formula & space group & system & method & remark & cell volume per atom [Å³/atom] & lab value \\
\hline
Ga3AlP4 & Cm & - & DFT-LDA & - & 20 & - \\
cubic HfPbO$_{3}$ & - & - & DFT (PBEsol) & - & 14 & HfPbO3 (Pbam): volume = 14.10 Å³/atom (100 K, diffraction) \\
rock salt NbC & - & - & DFT (r2SCAN) & - & 11 & volume = 11.16 Å³/atom (diffraction) \\
CoFe intermetallic & P$\bar{3}$m1, trigonal & (10$\bar{1}$0) plane strained biaxially by -1.5% & DFT (PBEsol) & doubtful & 10 & unstrained CoFe (Pm-3m): volume = 11.66 Å³/atom (diffraction) \\